With r2SCAN, we obtain for tetragonal Rb₂GeF₂Cl₄ (space group I4/mmm) a theoretical density of 3.077 g/cm³, a mean distance to the closest neighbouring atom of 2.384 angstrom, a lattice constant a of 6.945 angstrom, a c-axis length of 9.473 angstrom and an avg. NN distance at the Rb site (12 neighbors) of 3.450 angstrom.
Calculations on rhombohedral ordered Mg₀.₈Zn₀.₂S₀.₆Se₀.₄ (space group R3m) with r2SCAN yield a theoretical density of 2.957 g/cm³, a mean distance to the closest neighbouring atom of 2.442 angstrom, a lattice constant a of 4.044 angstrom, a c-axis length of 49.58 angstrom and an avg. NN distance at the Mg site (4 neighbors) of 2.487 angstrom.
With r2SCAN, we obtain for cubic CoSnSb (space group F4̄3m) a theoretical density of 8.392 g/cm³, a mean distance to the closest neighbouring atom of 2.680 angstrom, a lattice constant a of 6.188 angstrom and an avg. NN distance at the Co site (8 neighbors) of 2.680 angstrom.
With r2SCAN, we obtain for tetragonal Mg₂BeN₂ (space group I4/mmm) a theoretical density of 2.690 g/cm³, a mean distance to the closest neighbouring atom of 1.772 angstrom, a lattice constant a of 3.107 angstrom, a c-axis length of 10.95 angstrom and an avg. NN distance at the Mg site (5 neighbors) of 2.202 angstrom.
Calculations on monoclinic Bi₄PdRh (space group P2/m) with r2SCAN yield a theoretical density of 11.60 g/cm³, a mean distance to the closest neighbouring atom of 2.924 angstrom, a mean bond length at the Pd site for 8-fold coordination of 2.927 angstrom and a mean bond length at the Rh site for 8-fold coordination of 2.927 angstrom.
With PBEsol, we obtain for orthorhombic SeO₂ (space group Ama2) a theoretical density of 4.168 g/cm³, a mean distance to the closest neighbouring atom of 1.695 angstrom, a lattice constant a of 5.097 angstrom, a cell parameter along the b axis of 7.359 angstrom, a c-axis length of 4.714 angstrom and an avg. NN distance at the Se site (3 neighbors) of 1.754 angstrom. As measured, SeO2 (selenolite, tetragonal, P42/mbc) has a density of 4.161 g/cm³ (299 K, X-ray diffraction).
Calculations on Li4Rh4PbSi3 (space group I4mm) with r2SCAN yield a theoretical density of 5.923 g/cm³, a mean distance to the closest neighbouring atom of 2.540 angstrom, a lattice constant a of 5.728 angstrom, a c-axis length of 12.49 angstrom and a first-shell ⟨d⟩ at the Li site of 2.906 angstrom.
Calculations on monoclinic ordered PbZnSe₀.₅S₀.₅Te (space group Pm) with HSE06 yield a theoretical density of 6.502 g/cm³, a mean distance to the closest neighbouring atom of 2.595 angstrom, a lattice constant a of 7.285 angstrom, a cell parameter along the b axis of 4.223 angstrom, a c-axis length of 7.565 angstrom and an interaxial angle β in the conventional cell of 90.62 degrees.
Calculations on orthorhombic CaAg (space group Cmcm) with r2SCAN yield a theoretical density of 4.580 g/cm³, a mean distance to the closest neighbouring atom of 3.009 angstrom, a lattice constant a of 4.130 angstrom, a cell parameter along the b axis of 11.26 angstrom, a c-axis length of 4.612 angstrom and an avg. NN distance at the Ag site (9 neighbors) of 3.112 angstrom. Experiment gives it a = 4.08, b = 11.48, c = 4.65 Å (diffraction, on the paper's own axes).
With rVV10, we obtain for rhombohedral Ge₃S₂SeTe₃ (space group R3) a theoretical density of 5.091 g/cm³, a mean distance to the closest neighbouring atom of 2.695 angstrom, a lattice constant a of 6.261 angstrom, a c-axis length of 21.44 angstrom and an avg. NN distance at the Ge site (6 neighbors) of 2.957 angstrom.
Calculations on CrC (space group Fm-3m) (+0.8% biaxial strain in the (110) plane) with r2SCAN yield a theoretical density of 5.956 g/cm³, a mean distance to the closest neighbouring atom of 2.068 angstrom, a minimum distance from Cr to its nearest neighbors of 2.068 angstrom, a distance from chromium to the furthest atom in its first coordination sphere of 2.086 angstrom and a strain perpendicular to the (110) plane of -0.872 %.
Calculations on monoclinic Ba₅SrS₂Se₄ (space group C2/m) with r2SCAN yield a theoretical density of 4.617 g/cm³, a mean distance to the closest neighbouring atom of 3.200 angstrom, a lattice constant a of 7.990 angstrom, a cell parameter along the b axis of 13.82 angstrom, a c-axis length of 7.987 angstrom and an interaxial angle β in the conventional cell of 109.7 degrees.
Calculations on ZnTaPt2 (space group Pmm2) with r2SCAN yield a theoretical density of 17.04 g/cm³, a mean distance to the closest neighbouring atom of 2.725 angstrom, a lattice constant a of 2.774 angstrom, a cell parameter along the b axis of 4.618 angstrom, a c-axis length of 4.842 angstrom and an avg. NN distance at the Zn site (12 neighbors) of 2.799 angstrom.
With r2SCAN, we obtain for rhombohedral Zr₂GaN (space group R3̄m) a theoretical density of 6.881 g/cm³, a mean distance to the closest neighbouring atom of 2.431 angstrom, a lattice constant a of 3.262 angstrom, a c-axis length of 20.92 angstrom and an avg. NN distance at the Zr site (3 neighbors) of 2.273 angstrom.
With r2SCAN, we obtain for monoclinic ZrW₂N₃ (space group Cm) a theoretical density of 12.85 g/cm³, a mean distance to the closest neighbouring atom of 2.176 angstrom, a lattice constant a of 7.666 angstrom, a cell parameter along the b axis of 2.925 angstrom, a c-axis length of 5.900 angstrom and an interaxial angle β in the conventional cell of 101.8 degrees.
With PBEsol, we obtain for TiRuZnSn (space group I-4m2) a theoretical density of 8.873 g/cm³, a mean distance to the closest neighbouring atom of 2.744 angstrom, a lattice constant a of 4.201 angstrom, a c-axis length of 7.063 angstrom and an avg. NN distance at the Zn site (12 neighbors) of 2.820 angstrom.
With r2SCAN, we obtain for tetragonal ordered Zn₀.₂Hg₀.₈Se₀.₈Te₀.₂ (space group I4̄m2) a theoretical density of 7.464 g/cm³, a mean distance to the closest neighbouring atom of 2.639 angstrom, a lattice constant a of 4.341 angstrom, a c-axis length of 30.96 angstrom and an avg. NN distance at the Zn site (4 neighbors) of 2.505 angstrom.
With r2SCAN, we obtain for monoclinic Li₂ZnSnSTe₃ (space group Cm) a theoretical density of 4.490 g/cm³, a mean distance to the closest neighbouring atom of 2.504 angstrom, a lattice constant a of 8.354 angstrom, a cell parameter along the b axis of 8.612 angstrom, a c-axis length of 7.541 angstrom and an interaxial angle β in the conventional cell of 123.3 degrees.
With r2SCAN, we obtain for SrBe2P2 (space group P-3m1) a theoretical density of 3.194 g/cm³, a mean distance to the closest neighbouring atom of 2.385 angstrom, a lattice constant a of 3.814 angstrom, a c-axis length of 6.918 angstrom and an avg. NN distance at the Be site (4 neighbors) of 2.270 angstrom.
Calculations on tetragonal ordered MoGe₀.₄Si₀.₆ (space group P4/mmm) with r2SCAN yield a theoretical density of 8.198 g/cm³, a mean distance to the closest neighbouring atom of 2.635 angstrom, a lattice constant a of 3.073 angstrom, a c-axis length of 15.21 angstrom and a first-shell ⟨d⟩ at the Mo site of 2.810 angstrom.
Calculations on Tl2MgGeS4 (space group I-42m) with r2SCAN yield a theoretical density of 5.341 g/cm³, a mean distance to the closest neighbouring atom of 2.506 angstrom, a lattice constant a of 7.861 angstrom, a c-axis length of 6.378 angstrom and an avg. NN distance at the Mg site (4 neighbors) of 2.486 angstrom.
With PBEsol, we obtain for hexagonal ZrPt₃Si₂ (space group P6/mmm) a theoretical density of 12.71 g/cm³, a mean distance to the closest neighbouring atom of 2.572 angstrom, a lattice constant a of 5.363 angstrom, a c-axis length of 3.841 angstrom and an avg. NN distance at the Pt site (8 neighbors) of 2.574 angstrom.
With r2SCAN, we obtain for monoclinic Y₄BiP₂Se (space group P2/m) a theoretical density of 5.807 g/cm³, a mean distance to the closest neighbouring atom of 2.877 angstrom, a lattice constant a of 7.142 angstrom, a cell parameter along the b axis of 4.122 angstrom, a c-axis length of 7.253 angstrom and an interaxial angle β in the conventional cell of 109.1 degrees.
Calculations on tetragonal ordered MgSn₀.₅Ge₀.₅N₂ (space group I4̄) with r2SCAN yield a theoretical density of 4.795 g/cm³, a mean distance to the closest neighbouring atom of 1.953 angstrom, a lattice constant a of 4.750 angstrom, a c-axis length of 9.086 angstrom and an avg. NN distance at the Mg site (4 neighbors) of 2.091 angstrom.